Calculated properties

## monoclinic C₃Nb₄Ta₂ in C2/m, #12, C2/m chemical order, 50% hetero-pairs
DFT (PBEsol) results
mean atomic volume: 13.7 Å3/atom

## tetragonal CaO₉Pb₂Ta₃ in P4/mmm, #123
MACE-MPA-0 (machine-learned potential) results
mean atomic volume: 13.4 Å3/atom

## hexagonal C₂SiTi in P6₃mc, #186
DFT (PBE) results
mean atomic volume: 11.8 Å3/atom

## monoclinic ordered PdGe₀.₅Si₀.₅ in P2₁/m, #11, (001)-plane biaxial strain: +2.4%
PET-OMat-S (machine-learned potential) results
mean atomic volume: 16.2 Å3/atom

## NaLi2Sc3N3Cl3 in Cm
r2SCAN+rVV10 results
mean atomic volume: 14.7 Å3/atom

## tetragonal ordered W₀.₅Mo₀.₅B in I4̄m2, #119
MACE-MPA-0 (machine-learned potential) results
mean atomic volume: 10.5 Å3/atom

## Ti2Si3C5 in P3m1, at 8 GPa
MACE-MPA-0 (machine-learned potential) results
mean atomic volume: 11.1 Å3/atom

## cubic CuMgSn in F4̄3m, #216
PBE+D3(BJ) results
mean atomic volume: 19.9 Å3/atom
experiment: volume 20.09 Å³/atom (diffraction)

## PtIrNi2Si4 in Pm
revPBE results
mean atomic volume: 13.9 Å3/atom

## tetragonal yttrium nickel borocarbide in I4/mmm, #139, (001)-plane biaxial strain: -1%
vdW-DF-cx results
mean atomic volume: 10.6 Å3/atom

## monoclinic AlAs₆Ga₆Sb in Cm, #8, (001)-plane biaxial strain: +1.6%
PET-OMat-S (machine-learned potential) results
mean atomic volume: 25.2 Å3/atom

## tetragonal CrO₆S in P4mm, #99
PET-OMat-S (machine-learned potential) results
mean atomic volume: 13.7 Å3/atom

## tetragonal AsCsFe₂Si in I4mm, #107, (001)-plane biaxial strain: +0.5%
DFT (PBEsol) results
mean atomic volume: 20.9 Å3/atom

## hexagonal BNi₆Si₂ in P6̄2m, #189, (101̄0)-plane biaxial strain: +1.6%
DFT (PBEsol) results
mean atomic volume: 10.2 Å3/atom
experiment: unstrained BNi6Si2 (P-62m): volume 10.38 Å³/atom (diffraction)

## tetragonal La₂Li₂O₁₀Ti₃ in I4/mmm, #139, at a pressure of 4 GPa
PET-OMAD-S+D3(BJ) (machine-learned potential) results
mean atomic volume: 10.7 Å3/atom

## hexagonal ordered InTe₀.₅Se₀.₅ in P6̄m2, #187
DFT-LDA results
mean atomic volume: 31.3 Å3/atom